crystal  space group  system  functional  remark  result  experimental value
hafnium titanium nitride (HfTiN2)  P4/mmm, #123  neutral V_Ti center, 32-atom cell, from the pure elements  revTPSS  doubtful: it includes the strain energy of another functional's geometry  defect formation energy 2.86 eV  -
Cd2SnO4  Pbam  (010) surface, 14.9 Å film  DFT (PBE)  doubtful: it includes the strain energy of another functional's geometry  surface energy 0.86 J/m²  -
Ni2CuSn intermetallic  Ama2, #40  (010) surface, 9.2 Å film  DFT (PBE)  -  work function 4.49 eV  -
indium sulfide (InS)  C2/m, #12  2D slab, 2 layers  PBE+D3(BJ)  -  ionization potential 5.81 eV  -
lead fluoride (PbF2)  Fm-3m, #225  -  MS2  -  volume 16.7 Å³ per atom  volume = 17.46 Å³/atom (diffraction)
PbSnO3  Cmcm  neutral Sn vacancy, 30-atom cell  PBE+D3(BJ)  -  calculated widest gap near the Fermi level 1.558 eV; calculated gap between filled and empty levels 0.642 eV  undoped PbSnO3 (Fd-3m): band gap = 2.8 eV (powder, UV-vis diffuse reflectance)
Ga3PAs2  Imm2  (100) surface, 8.0 Å film  revPBE  doubtful: it includes the strain energy of another functional's geometry  surface energy 0.55 J/m²  -
CoAg  P-6m2  (11-20) surface, 6.8 Å film  DFT (PBE)  -  spin polarisation near the Fermi level -73.13 %; largest spin moment on one atom 1.823 μB  -